DFT results

1. HfTiNbGa [P4mm]: r²SCAN+SOC DOS near EF (about ±0.2 eV) 0.957 states/eV per atom, Fermi-surface average of vF 3.605 10⁵ m/s
2. AuNiPb2 [P-3m1, No. 164], -3.6% biaxial strain parallel to (10-10): DFT (PBEsol) DOS near EF (about ±0.2 eV) 0.510 states/eV per atom, Fermi-surface average of vF 7.477 10⁵ m/s, average in-plane normal stress (+ tensile, − compressive) -4.488 GPa
3. GaPZr2 [Cmcm, No. 63]: hybrid DFT (HSE06) DOS near EF (about ±0.2 eV) 0.322 states/eV per atom
4. CGe2Pb2Sn [I-4m2, No. 119], [001]–[110] shear strain: +5.4%: r²SCAN+rVV10 DOS near EF (about ±0.2 eV) 0.234 states/eV per atom, ΔE vs. the undeformed cell 8.485 meV per atom, shear stress component 1.929 GPa
5. AlNiRuTi [F-43m, No. 216], fixed HfRuNiAl cell: DFT (PBEsol) DOS near EF (about ±0.2 eV) 0.799 states/eV per atom, Fermi-surface average of vF 3.118 10⁵ m/s, largest local magnetic moment (spin contribution) 0.000 μ_B
6. CHfN3Ta3 [Pm-3m, No. 221]: DFT (r2SCAN) DOS near EF (about ±0.2 eV) 0.388 states/eV per atom, Voigt–Reuss–Hill shear modulus 165.8 GPa, VRH Young's modulus 426.7 GPa, stiffness matrix element C11 678.5 GPa, stiffness matrix element C12 161.0 GPa, stiffness matrix element C44 122.1 GPa
7. InMn [P6/mmm, No. 191]: optB86b-vdW DOS near EF (about ±0.2 eV) 1.224 states/eV per atom, electron spin polarization in an energy window around EF -56.56 %, largest local magnetic moment (spin contribution) 3.106 μ_B
8. C2FeN2S2 [C2/m, No. 12], uniaxial strain ∥ [100]: -1.5%: DFT (LDA) (remark: not the ground state) DOS near EF (about ±0.2 eV) 0.625 states/eV per atom, electron spin polarization in an energy window around EF -69.20 %, largest local magnetic moment (spin contribution) 3.319 μ_B [experiment: unstrained C2FeN2S2 (C2/m): ordered moment = 4.95 μB (for Fe, 10 K, neutron powder diffraction)]
9. Ca2GaPd3 [R-3m, No. 166]: DFT (r2SCAN) DOS near EF (about ±0.2 eV) 0.397 states/eV per atom, Drude ħω_p (rms average over x, y and z) 4.567 eV, ħω_p,ab 3.874 eV, Drude plasma frequency for light polarized along c 5.706 eV, directionally averaged resistivity–mean free path product 15.20 10⁻¹⁶ Ω m², (ρλ)_ab 19.88 10⁻¹⁶ Ω m²
10. CrSn4 [Im-3m, No. 229], fixed CrAl4 cell: HISS DOS near EF (about ±0.2 eV) 0.240 states/eV per atom, electron spin polarization in an energy window around EF 2.31 %, largest local magnetic moment (spin contribution) 2.509 μ_B
11. AlOTi2 [P63/mmc, No. 194]: DFT (r2SCAN) DOS near EF (about ±0.2 eV) 0.626 states/eV per atom
12. HfPbSe3Te [P3m1, No. 156]: HSE06+D3(BJ) DOS near EF (about ±0.2 eV) 0.109 states/eV per atom